## Heusler VMn2Al [Fm-3m], (110) surface, 8.2 Å film
r2SCAN+rVV10 results
remark: doubtful
work function Φ: 4.91 eV

## 1T-TiSe2 [P-3m1], sheet, 3 layers
PBE results
work function Φ: 5.34 eV

## iridarsenite (IrAs2) [P21/c], (010) surface, 9.1 Å film
PBE results
work function Φ: 4.87 eV

## PdNiSi2 [P21/m, no. 11], (001) facet, 11.7 Å film
PBEsol results
work function Φ: 4.61 eV

## graphite (C) [P63/mmc, no. 194], two-dimensional structure, 2 layers
rev-vdW-DF2 results
work function Φ: 4.45 eV
experiment: C (graphene, P63/mmc): work function 4.39 eV (monolayer, threshold X-PEEM)

## Sc2In2AlN5 [C2/m], (100) surface, 4.6 Å film
PBEsol results
work function Φ: 4.97 eV

## VS2 [P-3m1, no. 164], two-dimensional structure, 1 layer
LDA results
work function Φ: 5.65 eV

## Pt2Al3 [P-3m1, no. 164], (10-10) facet, 7.3 Å film
vdW-DF-cx results
work function Φ: 4.61 eV

## alpha-Bi, (10-11) facet, 15.1 Å film
PBE+D4 results
work function Φ: 4.15 eV
experiment: Bi (R-3m): work function 4.4 eV (average over several experimental determinations)

## ZrSnS2Se2 [Pm], sheet, 1 layer
PBE+D3(BJ) results
remark: doubtful
work function Φ: 6.02 eV

## Ru2Al3, (001) slab, about 7 Å thick
r²SCAN results
work function Φ: 3.40 eV

## RuO2, (100) slab, about 11 Å thick, with S for the outermost O
PBEsol results
work function Φ: 5.47 eV